Computed values

When ZrPtSn [F-43m] is calculated with r²SCAN+rVV10, the magnetic moment is 0.00 μB/atom.

We ran r2SCAN on the (110) PdBaAs surface [P2₁3] and found that its surface energy is 0.69 J/m2.

When GaO(OH) [Cmc21] is calculated with r2SCAN, the formation energy is -1.71 eV/atom. In experiments on GaO(OH) (Pnma), the formation enthalpy is -705.1 kJ/mol, or -1.827 eV/atom (powder, from solubility measurements and heat-capacity entropy).

When filled skutterudite Fe₄PrP₁₂ is calculated with r2SCAN, the density is 5.16 g/cm³, the energy above competing phases is 14 meV/atom and the states at Fermi level is 0.38 per eV per atom.

When the (210) pre-perovskite TiPbO₃ surface is calculated with r²SCAN+rVV10, the surface energy is 0.66 J/m2.

We ran HSE06 on rutile GeO2 [P42/mnm] and found that its calculated least direct gap is 3.81 eV and its calculated band gap with spin-orbit coupling is 3.82 eV. Experimentally, GeO2 (P42/mnm) has a band gap of 4.68 eV (rutile).

When the (10-11) Mg₂BaI₆ surface [P-31m] is calculated with r²SCAN+rVV10, the surface energy is 0.13 J/m2.

We ran effective-mass theory with HSE06 parameters and dopant level, in ionisation statistics on Si doped with 3×10¹⁴ cm⁻³ As under −0.4% strain and found that its freeze-out temperature is 53.6 K.